Calculated properties

## ytterbium (Fm-3m)
BLYP results
longitudinal sound speed c_l: 2.07 km/s
transverse sound velocity: 1.23 km/s
Debye temperature T_D: 114 K
experiment: Yb (fcc, Fm-3m): longitudinal speed of sound 1820 m/s; Yb (phase not stated): Debye temperature 120 K (calorimetric, low-temperature limit)

## Zn2In2S5 (R3m)
PBE+D3 results
volume per atom: 22 A^3/atom
experiment: volume 22.00 Å³/atom (diffraction)

## HoMnO3 (P63cm)
SCAN results
remark: 4f moments left out
μ_spin(Mn): 3.13 Bohr magnetons
experiment: ordered moment 3.5 μB (hexagonal, for Mn, 4.2 K)

## LuFe2O4 (R-3m)
DFT (PBE) results
volume per atom: 12 A^3/atom
experiment: volume 12.34 Å³/atom (diffraction)

## heptachromium tricarbide (Pnma)
revPBE+D3 results
net spin moment: 0.0 Bohr magnetons per atom

## SrSn2Se4 (Fdd2)
SCAN results
remark: it relaxed far from the starting structure
enthalpy of formation: -0.9 eV/atom

## α-manganomanganic oxide
B3LYP results
remark: the highest of several in any direction
long-wavelength LO phonon frequency ω_LO: 702 cm^-1

## Hg3AsS4Cl (P6_3mc), r²SCAN-relaxed geometry
r2SCAN0 results
theoretical minimum direct band gap: 3.60 eV

## inverse Heusler Fe2CoGa
vdW-DF-cx results
μ_spin(Fe): 2.56 Bohr magnetons
μ_spin(Co): 1.06 Bohr magnetons

## monoclinic ZrO2 (P21/c)
optB86b-vdW, Reuss's bound, as under hydrostatic pressure results
K_0: 143 GPa
experiment: bulk modulus 210 GPa (ZrO2 type, 7-coordinated)

## baryte (barium sulphate)
r2SCAN+D4 results
theoretical minimum direct band gap: 7.14 eV

## rhombohedral elemental sulfur
rev-vdW-DF2 results
longitudinal sound speed c_l: 3.34 km/s
transverse sound velocity: 2.02 km/s
Debye temperature T_D: 227 K
experiment: S (α, orthorhombic, Fddd): Debye temperature 527 K (298 K)